formula & space group & theory & calculated smallest same-k valence-to-conduction gap with SOC [eV] & experiment \\
\hline
Bi14O24S & Cm & DFT (r2SCAN) & 2.95 & - \\
Sr6Ta2O11 & P1 & DFT (r2SCAN) & 4.33 & - \\
defect chalcopyrite Al2HgSe4 & I-4 & DFT (r2SCAN) & 1.82 & - \\
Cs2Ge3O9Sn & P63/m & DFT (r2SCAN) & 3.76 & - \\
LaSb3O9 & Cmcm & DFT (r2SCAN) & 2.46 & - \\
O5Pb2Te & C2/c & DFT (r2SCAN) & 2.82 & - \\
AsAuNa2 & Cmcm & DFT (r2SCAN) & 0.50 & - \\
F7SbSr & P-1 & DFT (r2SCAN) & 4.88 & - \\
Cd3SeTe2 & Cc & r2SCAN+rVV10 & 0.84 & - \\
Pb2TiO4 & Pnma & DFT (r2SCAN) & 3.01 & - \\
ordered Hg0.5Zn0.5O & R-3m & DFT (r2SCAN) & 1.15 & - \\
Te2W & P-6m2 & r2SCAN+rVV10 & 0.81 & - \\
double perovskite Ba2O6WZn & - & DFT (r2SCAN) & 3.52 & - \\
O8S2Te & C2/m & r2SCAN+rVV10 & 2.24 & - \\
Cu2CdSiTe2Se2 & Fmm2 & r2SCAN+rVV10 & 0.49 & - \\
N4SiSnZn2 & I-4 & DFT (r2SCAN) & 1.96 & - \\
AgO6SbTe & P-31c & DFT (r2SCAN) & 0.66 & - \\
Cl4GaTl & Pnma & r2SCAN+rVV10 & 4.45 & - \\
Ca2AgSbO6 & P21/m & DFT (r2SCAN) & 0.95 & - \\
CdGaSbTe & R3m & r2SCAN+rVV10 & 0.09 & - \\
CdSeTeZn & Cc & r2SCAN+rVV10 & 1.14 & - \\
B12H12Tl2 & Fm-3 & DFT (r2SCAN) & 4.51 & - \\
La3O6Sn & R-3 & DFT (r2SCAN) & 2.68 & - \\
Cu2SSiTe3Zn & Cm & DFT (r2SCAN) & 0.65 & - \\
OPb & Aem2 & r2SCAN+rVV10 & 2.10 & OPb (P4/nmm): smallest direct gap 2.84 eV (300 K, optical absorption) \\
O5Pb2W & C2/m & DFT (r2SCAN) & 3.48 & O5Pb2W (C2/c): band gap 3.4 eV (powder, UV/Vis reflectance edge) \\
ordered MgTe0.5Se0.5 & Cm & r2SCAN+rVV10 & 2.63 & - \\
Na2O10Te2U & C2/m & DFT (r2SCAN) & 2.19 & - \\
HfO6Si2 & C2/c & DFT (r2SCAN) & 6.32 & - \\
BiIn2Te4 & P4/nnc & r2SCAN+rVV10 & 1.06 & - \\
HgBeTe2 & I-42d & r2SCAN+rVV10 & 1.18 & - \\
InSbS & Cm & r2SCAN+rVV10 & 1.05 & - \\